Calculated properties

BaZn2 (space group P6/mmm) by r2SCAN meta-GGA -> electron-phonon resistivity at 300 K 32.9 μΩ·cm
Hf3Pt2SSe9 (space group #156) by r2SCAN+rVV10+SOC -> formation energy from the elements -1.13 eV/atom
CuIr2Ta (space group #139) by PET-OMat-S (machine-learned potential) (remark: without LO-TO splitting) -> highest phonon wavenumber at q = 0 (without LO–TO splitting) 195 cm^-1
L12 Pd3V by optB88-vdW -> K_0 185 GPa; vs experiment: Pd3V (I4/mmm): bulk modulus 180.3 GPa (ultrasonic sound velocities at 10 MHz)
Cu2O2Sn (space group #15) by DFT (PBEsol) -> hole conductivity effective mass (directional harmonic mean) 0.818 m_e, G_Hill 26.21 GPa, VRH Young's modulus 69.98 GPa, Poisson's ratio ν_H in the Hill approximation 0.335, polycrystalline P-wave velocity 3.925 km s⁻¹
N2O (space group Pnma), at 2 GPa by HSE06+D3 (remark: without LO-TO splitting) -> highest phonon wavenumber at q = 0 (without LO–TO splitting) 2513 cm^-1
Al4Br4S2SeTe (space group #1) by optB88-vdW -> G_Hill 8.70 GPa, VRH Young's modulus 22.02 GPa, maximum zone-centre phonon frequency ω_max of the modelled cell 475.1 cm^-1, enthalpy of mixing ΔH_mix from the P-1 end members Al2SeSBr2 and Al2TeSBr2 5.011 meV atom⁻¹, Poisson's ratio ν_H in the Hill approximation 0.265
BiLiS (space group #11) by rVV10 -> G_Hill 13.92 GPa, VRH Young's modulus 35.29 GPa, Poisson's ratio ν_H in the Hill approximation 0.268, polycrystalline P-wave velocity 2.840 km s⁻¹, v_t (polycrystal) 1.599 km s⁻¹, Θ_D (elastic) 180.6 K
ordered Hf0.5Ti0.5NiW (space group #44) by HSE12s -> volume 15.3 Å³/atom
PdSb2Sn (space group #65) by optB88-vdW -> density of states N(E) averaged over approximately E_F ± 0.2 eV 0.585 states/eV per atom, ⟨v_F⟩ 7.577 10⁵ m/s
MoRhRuW (space group #47) by DFT (PBEsol) -> density of states N(E) averaged over approximately E_F ± 0.2 eV 0.784 states/eV per atom, ⟨v_F⟩ 5.765 10⁵ m/s, G_Hill 150.4 GPa, VRH Young's modulus 389.1 GPa, intraband plasma frequency ω_p (isotropic average) 7.760 eV, direction-averaged resistivity scaling figure of merit (ρ_0λ) 5.863 10⁻¹⁶ Ω m²
Cs2HIRb2Te (space group #44) by DFT (PBEsol) -> K_0 12 GPa
As2GeKRb (space group #46) by rev-vdW-DF2 -> conduction-band effective mass 0.16 m_e
HgZn5Se6 (space group C222) by optPBE-vdW -> formation energy from the elements -0.61 eV/atom
clinopyroxene MgGeO3 (space group C2/c) by DFT (PBEsol) -> formation energy from the elements -2.20 eV/atom; vs experiment: MgGeO3 (phase not stated): formation enthalpy -1208.3 kJ/mol (298 K)
Au5V (space group #10), +0.75% equibiaxial strain in (001) by r2SCAN meta-GGA -> lattice constant a 4.208 angstrom, length of lattice vector b 4.066 angstrom, unit-cell edge length c 6.413 angstrom, crystallographic density D_x 16.58 g/cm³, mean NN distance 2.836 angstrom, minimum distance from V to its nearest neighbors 2.835 angstrom
D019 Co3W (space group #194), +3% equibiaxial strain in (10-10) by HSE06 hybrid DFT (remark: doubtful: the cell isn't fully relaxed) -> magnetization M 1.31 μB per atom
AgRbS (space group #187) by SCAN+rVV10 -> volume 26.4 Å³/atom
wurtzite CdTe (space group #186), at 4 gigapascals by HSEsol -> volume 31.5 Å³/atom; vs experiment: CdTe (F-43m) at ambient pressure: volume 34.01 Å³/atom (diffraction)
Cu3S2Se (space group #160) by DFT-LDA -> volume 17.2 Å³/atom
AsBiCd2KNa (space group #44) by DFT (PBEsol) -> G_Hill 11.16 GPa, VRH Young's modulus 28.84 GPa, maximum zone-centre phonon frequency ω_max of the modelled cell 169.3 cm^-1, enthalpy of mixing ΔH_mix from the P4mm end members KNaCd2Bi2 and KNaCd2As2 14.65 meV atom⁻¹, Poisson's ratio ν_H in the Hill approximation 0.292, polycrystalline P-wave velocity 2.612 km s⁻¹
Al2Ga3N3P2 (space group #160) by PET-OMAD-S (machine-learned potential) -> G_Hill 60.31 GPa, VRH Young's modulus 155.3 GPa, elastic tensor component C11 193.0 GPa, elastic tensor component C12 81.52 GPa, elastic tensor component C13 69.58 GPa, elastic tensor component C33 278.6 GPa
Rh5Ta3 (space group #65) by MACE-MPA-0 (machine-learned potential) -> G_Hill 87.23 GPa, VRH Young's modulus 233.5 GPa, Poisson's ratio ν_H in the Hill approximation 0.339, polycrystalline P-wave velocity 5.018 km s⁻¹, v_t (polycrystal) 2.479 km s⁻¹, Θ_D (elastic) 332.6 K
AgF6Ti (space group #2) by r2SCAN meta-GGA -> volume 13.9 Å³/atom; vs experiment: volume 14.10 Å³/atom (diffraction)